DFT results

## rutile HfO2 (P42/mnm)
GW (G0W0@PBE) results
calculated direct gap E_g,dir: 5.517 eV
experiment: HfO2 (monoclinic, P21/c): smallest direct gap 5.61 eV (powder, 300 K, diffuse reflectance)